MoB (space group Pnma) was studied in HSE06, where its calculated bandgap energy equals 0.00 eV. Experimentally, MoB (phase not stated) has a band gap of 0 eV (a metal, no gap).

Within HSEsol, the (010) face of BaBi₂O₆ (space group Fddd) (film thickness 4.0 Å) is found to have a calculated bandgap energy of 2.99 eV. Measurements on bulk BaBi2O6 (P-31m) find a band gap of 2.6 eV (powder, 295 K, diffuse reflectance).

A (100) film of Pd7Ni5 (about 11 Å thick, with Co for the outermost Ni) was studied in PBEsol, where its calculated bandgap energy equals 0.00 eV.

Within HSE06, NaCuF₃ (space group Pnma) is found to have a calculated bandgap energy of 4.16 eV.

Within HSEsol, Cs₄RuO₄ (space group I4/m) (remark: not the ground state) is found to have a calculated bandgap energy of 1.93 eV.

Within LAK, MgGeAs2 (space group I-42d) is found to have a calculated bandgap energy of 1.58 eV.

Within r2SCAN, Cs₂PdTe₂ (space group C2/m) is found to have a calculated bandgap energy of 1.00 eV.

Within HSE06, the (112̄0) face of Ra₂AsI (space group R3̄m) (film thickness 9.8 Å) is found to have a calculated bandgap energy of 1.34 eV.

Fr₂RbSb (space group P6₃/mmc) was studied in mBEEF, where its calculated bandgap energy equals 0.33 eV.

A (11-20) film of RuB (about 7 Å thick) was studied in HSE06, where its calculated bandgap energy equals 0.00 eV.

A (001)-cut slab of Au₃Ag₄ (roughly 12 Å in thickness, outermost Ag sites occupied by Pd) was studied in PBEsol, where its calculated bandgap energy equals 0.00 eV.

The (010) face of ordered Rb₀.₄Na₀.₆Br (space group C2/m) (film thickness 8.9 Å) was studied in HSE12s, where its calculated bandgap energy equals 4.66 eV.

The (100) face of AgSbS (space group Pnma) (film thickness 6.2 Å) was studied in HSE12s+SOC, where its calculated bandgap energy equals 0.91 eV.

Within HSE06, the (110) face of IrCoPtAl (space group P4mm) (film thickness 3.9 Å) is found to have a calculated bandgap energy of 0.00 eV.

Within r2SCAN, Pb₃Cd₂S₅ (space group C2/m) is found to have a calculated bandgap energy of 1.17 eV.

Within HSE06, the (112̄0) face of RbSnInCl₆ (space group P312) (film thickness 3.5 Å) is found to have a calculated bandgap energy of 3.97 eV.

zinc blende SnC was studied in HSE06, where its calculated bandgap energy equals 1.55 eV.

Within PBEsol, the (010) face of In₂GaP₂Sb (space group Imm2) (film thickness 6.3 Å) (remark: doubtful: the gap is so narrow that the bands may be crossed or inverted) is found to have a calculated bandgap energy of 0.07 eV.

Within HISS, the (001) face of Ba₃GeO (space group Pnma) (film thickness 3.7 Å) is found to have a calculated bandgap energy of 0.23 eV. In experiments on bulk Ba3GeO (orthorhombic inverse perovskite, Pnma), the band gap is 0.58 eV (ceramic, 300 K, diffuse reflectance).

Within HSE06, the (001) face of Sc₂As (space group P4/nmm) (film thickness 14.8 Å) is found to have a calculated bandgap energy of 0.00 eV.

La₂CuAuIn₆ (space group Amm2) was studied in PBEsol+SOC, where its calculated bandgap energy equals 0.00 eV.

A (100)-cut slab of YCu₂Si₂ (thickness: approx. 8 Å) was studied in HISS, where its calculated bandgap energy equals 0.00 eV.

Within HSE06, the (110) face of half-Heusler LiGaSi (film thickness 10.3 Å) is found to have a calculated bandgap energy of 0.00 eV.

A (100)-cut slab of YPd₂Au₈ (ca. 7 Å thick, in the ordered crystal's own setting) was studied in HISS, where its calculated bandgap energy equals 0.00 eV.